Calculated properties

tetragonal Pd₂LaSi₂ in I4/mmm by r²SCAN => 3p-projected electron count per Si site in the occupied bands 2.9, silicon 3p band centre (filled states only, Fermi level at zero) -3.25 eV
LaAgAuAl2 in I-4m2 by r²SCAN => reflectance dip wavelength 390 nm, dip reflectance 27 %
monoclinic Y₆PSe₅ in C2/m by r²SCAN => imaginary part of the interband dielectric function at 3 eV 1.9, imaginary part of the interband dielectric function at 5 eV 7.5
tetragonal ZnNi₄Y₂Si₃ in P4̄m2 by r²SCAN => EFG tensor eigenvalue V_zz for Y 2.81 ×10²¹ V/m², asymmetry parameter η of the Y EFG tensor 0.28, EFG tensor eigenvalue V_zz for Zn -0.35 ×10²¹ V/m², asymmetry parameter η of the Zn EFG tensor 0.00, abs(C_Q) for Zn 1.04 MHz, Zn NQR frequency ν_NQR (highest line) 0.311 MHz
monoclinic Sn₂SiSe₄ in Cm by r²SCAN+rVV10 shifted to the HSE06 gap => refractive index at 589 nm in a direction 18° from the a axis 3.25, n (E ∥ b, λ = 589 nm) 3.68, index of refraction at 589 nm for light polarized 47° from the c-axis 4.93
tetragonal CuPd₉Co₂ in P4/mmm by r²SCAN => EFG tensor eigenvalue V_zz for Co -2.81 ×10²¹ V/m², asymmetry parameter η of the Co EFG tensor 0.00, abs(C_Q) for Co 28.6 MHz, Co NQR frequency ν_NQR (highest line) 6.12 MHz, EFG tensor eigenvalue V_zz for Cu 0.25 ×10²¹ V/m², asymmetry parameter η of the Cu EFG tensor 0.00
monoclinic WCaBa₂O₆ in C2/m by HSE => theoretical minimum direct energy gap 4.36 eV, theoretical electronic band gap E_g with SOC included 4.34 eV, theoretical minimum direct band gap with spin-orbit coupling 4.35 eV [experiment: WCaBa2O6 (I4/m): band gap = 3.6 eV (powder, diffuse reflectance)]
monoclinic AlMg₁₁Y in C2/m by r²SCAN => absorption cross section per unit volume of a small sphere in water from 400 to 700 nm 8.6 μm²/μm³, absorption cross section per unit volume of a small sphere in water from 700 to 1350 nm 2.4 μm²/μm³
monoclinic NaBrO₄·H₂O in C2/c by r²SCAN => m_e* (DOS) 0.85 m_e, conduction band effective density of states N_c at 300 K 2e+19 cm^-3, energy of the next conduction band above the lowest one 0.46 eV, effective mass of holes 10 m_e, valence band DOS mass 14 m_e, valence-band effective DOS at 300 K 1.3e+21 cm^-3
tetragonal Ir₆RhV in P4/mmm by r²SCAN => lightness in the CIE L*a*b* color space 88, color coordinate a* 0.00, CIELAB b* (+ yellow, − blue) -1, C* (CIELAB color) 1
C21H14F2OS in P21 by r²SCAN+rVV10 => theoretical band-gap energy 2.70 eV
triclinic KRb₆CsO in P1 by r²SCAN => 5p-projected electron count per Cs site in the occupied bands 6.0, cesium 5p band centre (filled states only, Fermi level at zero) -11.20 eV, 4p-projected electron count per Rb site in the occupied bands 6.0, rubidium 4p band centre (filled states only, Fermi level at zero) -13.26 eV, 3p-projected electron count per K site in the occupied bands 6.0, potassium 3p band centre (filled states only, Fermi level at zero) -16.35 eV